DFT results

Task: estimate the PBEsol result for cubic Mo2WNb (F-43m) (remark: doubtful).
Answer: electronic density of states near the Fermi level (within about 0.4 eV) 0.505 states/eV per atom

Q: What does r²SCAN+SOC give for tetragonal GaIn4As4Sb(100) (I-4m2) (4.3 Å film) (remark: doubtful: it includes the strain energy of another functional's geometry)?
A: The surface formation energy is 0.44 J/m2.

Q: What does Stillinger-Weber (force field) give for triclinic Zn2HgSSe2 (P1)?
A: The mean atomic volume is 23.5 A^3/atom.

Q: What does r2SCAN give for Sb_Ge in orthorhombic GeSi6C (Amm2) (1 in 4)?
A: The electronic density of states near the Fermi level (within about 0.4 eV) is 0.112 states/eV per atom.

Q: What does HSE06 give for neutral Va_V (site 2 of 3) in trigonal V3TiC2P2 (P3m1) (32-atom cell, from the pure elements) (remark: doubtful: it includes the strain energy of another functional's geometry)?
A: The defect formation energy is 4.59 eV.

Q: What does r2SCAN give for orthorhombic AlTi3(001) (Pmmn) (10.1 Å film)?
A: The mean NN distance is 2.696 angstrom, the slab thickness between the outermost nuclei is 8.342 angstrom and the min. internuclear distance is 2.539 angstrom.

Task: estimate the LDA result for zinc-blende AlN.
Answer: mean atomic volume 10.2 A^3/atom
When AlN (P63mc) is measured, the volume is 10.43 Å³/atom (diffraction).

Q: What does PBEsol give for rhombohedral CuGeAsSe (R3m)?
A: The electronic density of states near the Fermi level (within about 0.4 eV) is 0.192 states/eV per atom.

Task: estimate the r2SCAN result for neutral Li_i in orthorhombic HMnNiO3 (Cmc2_1) (24-atom cell, from the pure elements).
Answer: defect formation energy -0.30 eV

Q: What does vdW-DF3-opt1 give for orthorhombic AlAsO4 (Cmmm)?
A: The bulk elastic modulus is 220 GPa.
In experiments on AlAsO4 (low-quartz type, P3121), the bulk modulus is 36 GPa (single crystal, single-crystal X-ray diffraction in diamond-anvil cell).

Task: estimate the r²SCAN+SOC result for the (311) surface of fluorite-type PtAl2 (Fm-3m) (7.1 Å film) (remark: doubtful: it includes the strain energy of another functional's geometry).
Answer: surface formation energy 1.89 J/m2

Q: What does HSE06 give for the (110) surface of Co2Ni2GeSi3 (Fmm2) (6.6 Å film) (remark: doubtful: it includes the strain energy of another functional's geometry)?
A: The surface formation energy is 1.09 J/m2.

Q: What does AM05 give for HfTaPt2Si2 (Pmn21) (remark: doubtful: it includes the strain energy of another functional's geometry)?
A: The heat of formation is -0.99 eV per atom.

Q: What does PBEsol give for tetragonal GaNi4Pt4(100) (I4/mmm) (7.8 Å film)?
A: The mean NN distance is 2.479 angstrom, the slab thickness between the outermost nuclei is 6.522 angstrom and the min. internuclear distance is 2.396 angstrom.

Q: What does SCAN+rVV10 give for neutral Ga_Rh in tetragonal Ga3RhLa (I4mm) (25-atom cell)?
A: The electronic density of states near the Fermi level (within about 0.4 eV) is 0.468 states/eV per atom.

Q: What does sX-LDA give for Cd_Ag in tetragonal Al4Ga3AgSr2 (P-4m2) (1 in 4)?
A: The electronic density of states near the Fermi level (within about 0.4 eV) is 0.237 states/eV per atom.

Q: What does LDA give for neutral Zr_Y in hexagonal ZrYB4 (P6/mmm) (24-atom cell, from the pure elements) (remark: doubtful: it includes the strain energy of another functional's geometry)?
A: The defect formation energy is -0.80 eV.

Q: What does HSE06 give for Li_Bi in rhombohedral TaBiBa2O6 (R-3) (1 in 4) (remark: doubtful)?
A: The cell spin magnetic moment is 0.252 μ_B and the maximum local spin moment is 0.071 μ_B.

Task: estimate the PBEsol result for the (11-20) surface of Co2PdNi4 (R-3m) (3.8 Å film).
Answer: net magnetic moment μ 1.02 Bohr magnetons per atom

Q: What does PBEsol give for orthorhombic WRuO5 (Amm2)?
A: The lowest optical phonon frequency at Γ (imaginary shown as negative) is 65.33 cm-1.

Q: What does BEEF-vdW give for κ-Mo4Zr9O3?
A: The electronic density of states near the Fermi level (within about 0.4 eV) is 0.720 states/eV per atom.

Q: What does PBEsol+DMFT give for an atomically thin sheet of trigonal PdLi2Br6 (P-31m) (1 layer)?
A: The calculated band-gap energy is 1.66 eV.

Task: estimate the r2SCAN result for monoclinic Zn5Au(010) (P2_1/m) (12.0 Å film) (remark: doubtful).
Answer: electronic density of states near the Fermi level (within about 0.2 eV) 0.255 states/eV per atom

Task: estimate the PBEsol result for Sc8Te (P-62m).
Answer: heat of formation -0.29 eV per atom